DFT results

Calculations on LiAgCl$_2$ (R3m) with optB88-vdW yield an electron effective mass m* of 0.42 m_0.

With GGA-PBEsol, we obtain for Cd₃SSeTe (Imm2, orthorhombic) (constrained to the Hg₃SSeTe lattice) an electron effective mass m* of 0.05 m_0.

Calculations on ordered InSe$_{0.75}$S$_{0.25}$ (P3m1) with LDA (remark: doubtful: the gap is so narrow that the bands may be inverted) yield an electron effective mass m* of 0.06 m_0.

Calculations on orthorhombic MgSiN2 (Pna21) (-3% biaxial strain in the (100) plane, other dimensions held) with GGA-PBE yield an electron effective mass m* of 0.38 m_0.

With vdW-DF-cx, we obtain for ordered In$_{0.5}$Ga$_{0.5}$S (P$\bar{6}$m2) (under uniaxial strain of -2.25% in the [1$\bar{1}$00] direction) an electron effective mass m* of 0.17 m_0.

Calculations on Na$_2$SO$_4$-V with GGA-PBEsol yield an electron effective mass m* of 0.52 m_0.

Calculations on LiAlSi$_2$N$_4$ (I$\bar{4}$) with PBE+D2 yield an electron effective mass m* of 0.43 m_0.

With GGA-PBEsol, we obtain for RbGaO2 (Fd-3m) (+2% biaxial strain in the (001) plane) an electron effective mass m* of 0.31 m_0.

With LDA, we obtain for NiPS$_3$ (C2/m) ((001)-plane biaxial strain: -0.5%) (remark: doubtful: the gap is so narrow that the bands may be inverted) an electron effective mass m* of 1.17 m_0.

With LDA, we obtain for ordered CsSnCl$_{1.5}$Br$_{1.5}$ (P4mm) ((110)-plane biaxial strain: +1.6%) an electron effective mass m* of 0.36 m_0.

Calculations on K$_2$PdCl$_4$ (P4/mmm) ((100)-plane biaxial strain: +1.2%) with GGA-PBEsol yield an electron effective mass m* of 1.01 m_0.

Calculations on HfZrO4 (Pc) with r²SCAN yield an electron effective mass m* of 1.37 m_0.

Calculations on CdP$_2$ (I4$_1$22) (+1.5% shear, axes [110] and [001]) with GLLB-SC yield an electron effective mass m* of 0.31 m_0.

With LAK, we obtain for BaPbZr$_2$O$_6$ (Pmm2) ((001)-plane biaxial strain: +1%) (remark: doubtful) an electron effective mass m* of 0.76 m_0.

With GGA-PBE, we obtain for SnSi$_5$C$_6$ (P3m1) (pressurized to 6 GPa) an electron effective mass m* of 0.41 m_0.

With GGA-PBE, we obtain for LaScO$_3$ (P2/m) an electron effective mass m* of 1.26 m_0.

With AM05, we obtain for cubic HfO$_2$ an electron effective mass m* of 0.80 m_0.

Calculations on ZrTi3O8 (Immm) (+1% biaxial strain in the (001) plane) with GFN1-xTB (tight binding) (remark: doubtful) yield an electron effective mass m* of 1.55 m_0.

Calculations on ordered Ga$_{0.8}$Al$_{0.2}$P$_{0.8}$As$_{0.2}$ (Imm2) ((001)-plane biaxial strain: -1.6%) with GGA-PBEsol yield an electron effective mass m* of 0.35 m_0.

With LDA, we obtain for Bi2O2Se (I4/mmm) (remark: doubtful: the gap is so narrow that the bands may be inverted) an electron effective mass m* of 0.15 m_0. Experimentally, it has an electron mass of 0.17 m_e (tetragonal anti-ThCr2Si2 type, single crystal, in the basal plane, Shubnikov-de Haas).

With GGA-PBE, we obtain for InSc2AlO6 (R3) (+1.5% biaxial strain in the (0001) plane) an electron effective mass m* of 0.48 m_0.

With GFN1-xTB (tight binding), we obtain for ordered W$_{0.25}$Mo$_{0.75}$S$_2$ (Pmm2) (remark: doubtful: it relaxed to a cell whose proportions differ from the given one's by over 8%) an electron effective mass m* of 0.83 m_0.

With r²SCAN, we obtain for BaPbSn$_2$O$_6$ (P4/mmm) an electron effective mass m* of 0.25 m_0.

Calculations on HgBr (I4/mmm) (+2.25% shear, axes [110] and [001]) with r2SCAN+D3(BJ) yield an electron effective mass m* of 0.35 m_0.

With GGA-PBEsol, we obtain for OsGa3 (P42/mnm) an electron effective mass m* of 0.57 m_0.

With GGA-PBE, we obtain for ordered Sn$_{1.5}$Ge$_{0.5}$SiN$_4$ (Pm) ((010)-plane biaxial strain: +1.6%) an electron effective mass m* of 0.21 m_0.

Calculations on an atomically thin sheet of WSSe (uniaxial strain ε$_{xx}$ = +4%, x ∥ shortest lattice vector) with vdW-DF-C09 yield an electron effective mass m* of 0.34 m_0.

With GGA-PBE, we obtain for GeZr$_2$O$_6$ (C2) (under uniaxial strain of +0.5% in the [001] direction) an electron effective mass m* of 0.72 m_0.

Calculations on Ti$_4$PdPt$_3$Sn$_4$ (P$\bar{4}$3m) (+2.25% shear, axes [110] and [001]) with SCAN yield an electron effective mass m* of 1.45 m_0.

Calculations on Cs$_2$PtC$_2$ (P$\bar{3}$m1) (under uniaxial strain of +4.5% in the [0001] direction, other dimensions fixed) with GGA-PBE (remark: doubtful) yield an electron effective mass m* of 0.50 m_0.

With LDA, we obtain for ZnAlPS (R3m) an electron effective mass m* of 0.36 m_0.

With LDA, we obtain for Ga5AlN6 (R3) (-2.4% biaxial strain in the (0001) plane) an electron effective mass m* of 0.22 m_0.